{"compound": "Zr4CuNi", "space_group": "I422", "method": "mBEEF", "formation energy [eV/atom]": -0.24}
{"compound": "elemental fluorine", "space_group": "No. 69", "method": "r2SCAN+rVV10", "calculated smallest direct gap [eV]": 3.640}
{"compound": "LaIr2SnSi", "space_group": "I4mm", "method": "HSE06", "remark": "without LO-TO splitting", "highest zone-center phonon [cm-1]": 371}
{"compound": "Cl4Sb4Se3Te", "space_group": "No. 156", "system": "-1.6% biaxial strain in the (0001) plane", "method": "HSE06+D3", "lattice constant a [Å]": 8.007, "lattice constant c [Å]": 6.391, "density [g/cm³]": 4.649, "mean distance to the nearest neighbour [Å]": 2.676, "shortest distance from Cl to its first shell of neighbours [Å]": 2.590, "longest distance from Cl to its first shell of neighbours [Å]": 3.075}
{"compound": "Sb4Te3", "space_group": "R-3m", "method": "r2SCAN", "formation energy [eV/atom]": -0.08}
{"compound": "Al5N3As2", "space_group": "C2", "method": "r2SCAN", "shear modulus (Hill average) [GPa]": 77.11, "Young's modulus (Hill average) [GPa]": 194.4, "Poisson's ratio (Hill average)": 0.261, "Vickers hardness (empirical estimate) [GPa]": 11.64, "longitudinal speed of sound in a polycrystal [km/s]": 7.920}
{"compound": "Ge2HgNi8Zn5", "space_group": "No. 65", "system": "+1.6% biaxial strain in the (001) plane", "method": "r2SCAN", "longest distance from Ni to its first shell of neighbours [Å]": 3.045, "strain normal to the (001) plane [%]": -2.486}
{"compound": "SnU", "space_group": "No. 166", "system": "+2.4% uniaxial strain along [0001], other dimensions held", "method": "MACE-MPA-0 (machine-learned potential)", "remark": "without LO-TO splitting", "highest zone-center phonon [cm-1]": 132}
{"compound": "MnNi4Pd3", "space_group": "No. 139", "method": "PET-OMat-S (machine-learned potential)", "formation energy [eV/atom]": -0.05}
{"compound": "hcp scandium", "space_group": "No. 194", "experiment": "shear modulus 29.1 GPa (hexagonal), Young's modulus 74.4 GPa (CRC handbook value), Poisson's ratio 0.279 (hcp, α, 298 K), longitudinal speed of sound 5.57 km/s (polycrystal, transducer transit time)", "method": "r2SCAN", "density of states within about 0.2 eV of the Fermi level [states/eV per atom]": 1.930, "mean Fermi velocity [10⁵ m/s]": 2.327, "shear modulus (Hill average) [GPa]": 27.99, "Young's modulus (Hill average) [GPa]": 71.82, "Poisson's ratio (Hill average)": 0.283, "longitudinal speed of sound in a polycrystal [km/s]": 5.553}
{"compound": "Ga2Po4Zn", "space_group": "No. 39", "method": "PET-MAD-S 1.6 (machine-learned potential)", "formation energy [eV/atom]": -0.26}
{"compound": "Pt2Si3", "space_group": "No. 116", "method": "LAK", "density of states within about 0.4 eV of the Fermi level [states/eV per atom]": 0.356}
{"compound": "NiMn2NbO6", "space_group": "P1", "method": "PBEsol+DMFT", "largest lasting moment of a d shell in the paramagnet [μB]": 4.810, "largest instantaneous moment of a d shell [μB]": 4.829}
{"compound": "SO3", "space_group": "P-421c", "method": "r2SCAN+rVV10", "calculated smallest direct gap [eV]": 6.186}
{"compound": "SSe3SnW", "space_group": "No. 6", "method": "r2SCAN+rVV10", "density of states within about 0.2 eV of the Fermi level [states/eV per atom]": 0.226}
{"compound": "Ti6CrSb2", "space_group": "Amm2", "method": "PET-OMat-S (machine-learned potential)", "volume [Å³/atom]": 17.7}
{"compound": "Pt5Zn3", "space_group": "No. 65", "system": "+2% uniaxial strain along [001]", "method": "TM", "density of states within about 0.2 eV of the Fermi level [states/eV per atom]": 0.520}
{"compound": "Cd5Se4Te", "space_group": "No. 139", "method": "PBEsol", "remark": "doubtful", "refractive index at 193 nm": 1.125}
{"compound": "O2P2Se", "space_group": "No. 139", "method": "PBEsol+D3(BJ)", "remark": "doubtful: it includes the strain energy of another functional's geometry", "formation energy [eV/atom]": -0.40}
{"compound": "HfO8Ti2Zr", "space_group": "No. 111", "method": "mBJ", "onset of strong absorption (10 per μm) [eV]": 3.759, "reflectance at 589 nm [%]": 17.50, "refractive index at 589 nm": 2.438, "extinction coefficient at 589 nm": 0.000, "refractive index at 193 nm": 2.398, "extinction coefficient at 193 nm": 1.284}
{"compound": "AsPSnZn", "space_group": "No. 24", "system": "+2.4% uniaxial strain along [100]", "method": "r2SCAN", "volume [Å³/atom]": 24.1}
{"compound": "NiAs-type baria", "space_group": "No. 194", "system": "-2% biaxial strain in the (10-10) plane", "method": "rigid-ion Morse (force field)", "volume [Å³/atom]": 20.5}
{"compound": "AlNb2Ni5", "space_group": "No. 47", "method": "r2SCAN", "formation energy [eV/atom]": -0.15}
{"compound": "cubic Heusler Mn3Ge", "space_group": "Fm-3m", "method": "HSE06", "remark": "doubtful: it includes the strain energy of another functional's geometry", "formation energy [eV/atom]": 0.60}